Simulation summary

Crystal, Symmetry, Case, Method, Cell volume per atom [A^3/atom], lab value
At₂Ca₂ClF, P-4m2, -, rVV10, 29.1, -
Ag₂CdSiTe₄, I-42m, -, SevenNet-l3i5 (machine-learned potential), 32.5, -
B11 TiAg, P4/nmm, -, HISS, 17.2, TiAg (P4/mmm): volume 17.17 Å³/atom (diffraction)
Al₂GaN₅Sc₂, R-3m, -, GGA-PBEsol, 9.7, -
MgRhZn, Imma, -, mBEEF, 15.5, -
AgCs₃Rb₂Sb₂, R-3m, -, r²SCAN, 43.9, -
Nb₅Sn, Cmmm, -, MACE-MPA-0 (machine-learned potential), 18.7, -
Mg₂O₄Si, P-3m1, -2.4% uniaxial deformation along [1-100], rigid-ion Morse (force field), 10.7, "unstrained Mg2O4Si (Pnma): volume 10.37 Å³/atom (295 K, diffraction)"